Computed values

compound; space group; case; method; calculated band gap [eV]; measured
W3MoS6Se2; Imm2; +2% biaxial strain in the (010) plane; MS2; 0.5; -
Cs2AgBiCl6 double perovskite; Fm-3m; -2.4% biaxial strain in the (111) plane; HSE06@PBE; 2.8; unstrained Cs2AgBiCl6 (elpasolite (double perovskite), Fm-3m): band gap 2.77 eV (powder, indirect)
TlTaS3; Pnma, No. 62; under uniaxial strain of +2.25% in the [100] direction, other dimensions fixed; PBE0@PBE; 2.0; unstrained TlTaS3 (Pnma): optical gap 0.78 eV (at an unstated temperature)
cubic LaTiO3; Pm-3m; -; DFT (PBE); 0.0; LaTiO3 (phase not stated): band gap 0.2 eV (antiferromagnetic insulating state, below 125 K)
YAl5N6; P-3m1; -; PBE0@PBE; 2.1; -
In4PAs3; Pmm2; -; WC; 0.0; -
AgTlTe; Pnma; -; HSE06 hybrid DFT; 1.0; -
MoSSe; P-6m2; +1% uniaxial strain along [11-20]; HSE06@PBE; 1.2; MoSSe (P3m1): band gap 1.96 eV (film, 1 layer, 13 K, scanning tunnelling spectroscopy)
alpha-Si3N4; P31c; -2.4% uniaxial strain along [11-20]; DFT (PBE); 4.7; unstrained Si3N4 (P31c): optical gap 5.6 eV (powder, diffuse reflectance edge)
ordered Sn0.25Ge0.75Se; Pm, No. 6; under uniaxial strain of +2% in the [100] direction, other dimensions fixed; GW (G0W0 from PBEsol); 1.0; -
Au3Cu3Sn2; P-6m2, No. 187; -1% (0001) biaxial strain; revPBE+SOC; 0.0; -
ordered Ge1.5Si0.5C; P3m1, No. 156; external pressure of 1 GPa; GFN1-xTB (tight binding); 0.0; -